{"formula": "monoclinic BaAg2GeSSe3", "sg": "Cm", "xc": "r²SCAN", "V/N [Å³ per atom]": 26.1}
{"formula": "RbLiPtF6", "sg": "P312", "xc": "r²SCAN", "V/N [Å³ per atom]": 16.5}
{"formula": "KNi2Se2", "sg": "I4/mmm", "measured": "volume = 20.49 Å³/atom (diffraction)", "xc": "vdW-DF-cx", "V/N [Å³ per atom]": 19.4}
{"formula": "trigonal YSc4AlN6", "sg": "P3m1", "xc": "MACE-MPA-0 (machine-learned potential)", "V/N [Å³ per atom]": 11.5}
{"formula": "triclinic C7H6N4S", "sg": "P-1", "measured": "volume = 11.13 Å³/atom (100 K, diffraction)", "xc": "PET-OMat-S+D3(BJ) (machine-learned potential)", "V/N [Å³ per atom]": 10.9}
{"formula": "tetragonal CeCo2Si2", "sg": "I4/mmm", "measured": "volume = 15.34 Å³/atom (diffraction)", "xc": "PBEsol", "V/N [Å³ per atom]": 14.7}
{"formula": "orthorhombic Hg3TeSe2", "sg": "Cmc2_1", "case": "-3% [001] uniaxial strain", "xc": "r²SCAN", "V/N [Å³ per atom]": 31.2}
{"formula": "BaSrPt2Ga3", "sg": "Cm", "xc": "r²SCAN", "V/N [Å³ per atom]": 22.8}
{"formula": "W2RuCo5", "sg": "Amm2", "case": "+3% uniaxial strain along [010]", "xc": "LDA", "V/N [Å³ per atom]": 11.6}
{"formula": "trigonal Ba5TaSb3O15", "sg": "P3m1", "xc": "r²SCAN", "V/N [Å³ per atom]": 14.4}
{"formula": "hexagonal ScIrNiGa", "sg": "P6_3mc", "xc": "PET-OMat-S (machine-learned potential)", "V/N [Å³ per atom]": 15.8}
{"formula": "NbPt", "sg": "Pnma", "xc": "PBEsol", "V/N [Å³ per atom]": 16.2}
{"formula": "trigonal LaScO3", "sg": "P3m1", "measured": "LaScO3 (Pnma): volume = 13.31 Å³/atom (diffraction)", "xc": "PBEsol", "V/N [Å³ per atom]": 13.6}
{"formula": "triclinic C7H7ClO4", "sg": "P-1", "case": "+1.5% equibiaxial strain in (010)", "measured": "unstrained C7H7ClO4 (P-1): volume = 10.36 Å³/atom (120 K, diffraction)", "xc": "rVV10", "V/N [Å³ per atom]": 10.2}
{"formula": "triclinic IAtCl2", "sg": "P-1", "xc": "rVV10", "V/N [Å³ per atom]": 34.8}
{"formula": "orthorhombic Al5GaP5As", "sg": "Pmm2", "xc": "GFN1-xTB (tight binding)", "V/N [Å³ per atom]": 21.6}